{"compound": "cubic Fe3 Ge1", "space_group": "Pm-3m", "system": "↑↑ spin arrangement", "method": "LDA", "density of states within about 0.2 eV of the Fermi level [states/eV per atom]": 0.870, "mean Fermi velocity [10⁵ m/s]": 2.186, "spin polarisation near the Fermi level [%]": -67.75, "largest spin moment on one atom [μB]": 2.088, "experiment": "Fe3 Ge1 (Pm-3m): ordered moment 2.2 μB (for Fe, magnetization and Mossbauer spectroscopy)"}
{"compound": "tetragonal Ag6 Cd1 Ge1", "space_group": "P4/mmm", "method": "PET-OMat-S (machine-learned potential)", "lowest optical phonon at the zone centre (negative if imaginary) [cm⁻¹]": 60.82}
{"compound": "monoclinic I6 Rb1 Ta1", "space_group": "C2/m", "method": "HSE06+D3", "volume [Å³ per atom]": 44.5}
{"compound": "orthorhombic Ag1 Ni3", "space_group": "Pmm2", "method": "HSEsol", "net moment [μB per atom]": 0.60}
{"compound": "Ba2BiAsO6", "space_group": "R-3", "system": "on the lattice of Ba2BiSbO6", "method": "MACE-MPA-0 (machine-learned potential)", "elastic constant C44 [GPa]": 42.89, "Poisson's ratio (Hill average)": 0.274, "longitudinal speed of sound in a polycrystal [km/s]": 4.493, "transverse speed of sound in a polycrystal [km/s]": 2.509, "elastic Debye temperature [K]": 327.9}
{"compound": "Fe12GaGe3", "space_group": "Imm2", "system": "no spin", "method": "r2SCAN", "remark": "doubtful: it includes the strain energy of another functional's geometry", "energy relative to the ferromagnetic start [meV per Fe atom]": 835.0}
{"compound": "tetragonal Co8 Hf1", "space_group": "I4/mmm", "system": "FM ordering", "method": "r2SCAN", "net moment [μB per atom]": 1.39}
{"compound": "Mg2AgCl5", "space_group": "Cmcm", "method": "LDA", "volume [Å³ per atom]": 21.8}
{"compound": "Pt3AuAs8", "space_group": "R-3", "method": "BEEF-vdW", "remark": "doubtful: it includes the strain energy of another functional's geometry", "energy of formation [eV per atom]": -0.28}
{"compound": "trigonal O8 P2 Sr1 Ti1", "space_group": "P-3m1", "method": "WC", "remark": "doubtful: it includes the strain energy of another functional's geometry", "energy of formation [eV per atom]": -2.70}
{"compound": "trigonal Cr1 O6 Rb1 Te1", "space_group": "P312", "system": "external pressure of 5 GPa", "method": "PBEsol", "remark": "doubtful: the gap is so narrow that the bands may be inverted", "mean electron mass [electron masses]": 0.80}
{"compound": "tetragonal ordered Mg0.6Hg0.4Se", "space_group": "I-4m2", "method": "MACE-MPA-0 (machine-learned potential)", "volume [Å³ per atom]": 28.7}
{"compound": "rhombohedral Ag6 Co1", "space_group": "R-3m", "method": "PET-OMat-S (machine-learned potential)", "remark": "without LO-TO splitting", "top optical phonon [cm⁻¹]": 159}
{"compound": "SbGa5N5As", "space_group": "P3m1", "method": "GAM", "density of states within about 0.4 eV of the Fermi level [states/eV per atom]": 0.078}
{"compound": "RuRhCo4", "space_group": "C2/m", "method": "r2SCAN", "remark": "doubtful: it includes the strain energy of another functional's geometry", "energy of formation [eV per atom]": 0.40}
{"compound": "AlB2-type yttrium disilicide", "system": "under uniaxial strain of -1% in the [0001] direction", "method": "HSE06", "density of states within about 0.2 eV of the Fermi level [states/eV per atom]": 0.546, "mean Fermi velocity [10⁵ m/s]": 7.537, "energy relative to the unstrained cell [meV/atom]": 0.659, "uniaxial stress, positive in tension [GPa]": -1.463}